Simulation summary

At the HSE06 level, ScGeO in #129 shows a computed electronic band gap of 0.00 eV.
When CuGaS2 (I-42d) is measured, the band gap is 2.4 eV (chalcopyrite, 300 K). According to HSE06, chalcopyrite CuGaS2 in #122 has a computed electronic band gap of 2.15 eV.
At the r2SCAN level, intermetallic YFeAl in #74 shows a computed electronic band gap of 0.00 eV.
In the lab, Ag2WO4 (Fd-3m) shows a band gap of 3.21 eV (powder, diffuse reflectance). According to HSE06, γ-Ag2WO4 has a computed electronic band gap of 3.31 eV.
According to HSE06, Na2MgScF7 in Imma has a computed electronic band gap of 8.67 eV.
According to HSE06, the potassium lithium plutonium chloride K2LiPuCl6 in #14 has a computed electronic band gap of 3.66 eV.
At the HSE06 level, EuInAs in P4/nmm shows a computed electronic band gap of 0.00 eV.
According to r2SCAN, intermetallic CrNi7 in #225 has a computed electronic band gap of 0.00 eV.
According to r2SCAN, intermetallic Sc5PdAg4 in #123 has a computed electronic band gap of 0.00 eV.
Experiment gives Ar (Fm-3m) a band gap of 14.2 eV (exciton series limit in absorption and reflection). At the HSE06 level, hexagonal close-packed Ar shows a computed electronic band gap of 10.40 eV.
At the r2SCAN+U level, Na2LiNpCl8 in P2/m shows a computed electronic band gap of 0.47 eV.
At the HSE06 level, TlSrTiBr6 in Cc shows a computed electronic band gap of 2.58 eV.
At the HSE06 level, the calcium nickel copper antimonide Ca3Ni2Cu2Sb4 in #164 shows a computed electronic band gap of 0.00 eV.
At the HSE06 level, the copper gallium chromium oxide CuGaCrO4 in #91 shows a computed electronic band gap of 2.36 eV.
At the HSE06 level, the thallium chromium bromide Tl5CrBr8 in #65 shows a computed electronic band gap of 2.14 eV.
In experiments on Bi2CuO4 (P4/ncc), the band gap is 1.75 eV. According to HSE06, Bi2CuO4 in I4/mmm has a computed electronic band gap of 2.02 eV.
At the r2SCAN level, U2Ru3Si5 in C2/c shows a computed electronic band gap of 0.00 eV.
According to HSE06, CaThSi2O7 in C2 has a computed electronic band gap of 6.35 eV.
At the HSE06 level, US2Cl2 in #12 shows a computed electronic band gap of 2.57 eV.
At the r2SCAN level, intermetallic HfPd14Cu in #123 shows a computed electronic band gap of 0.00 eV.
At the HSE06 level, Cu4GeP8 in #88 shows a computed electronic band gap of 1.85 eV.
According to HSE06, α′H-Ca2SiO4 has a computed electronic band gap of 6.19 eV.
According to GW (G₀W₀@r2SCAN), the barium lanthanum platinum oxide BaLa2PtO5 in #127 has a computed electronic band gap of 3.97 eV.
According to HSE06, Ba3Cu3Sc4O12 in I4/mcm has a computed electronic band gap of 2.97 eV.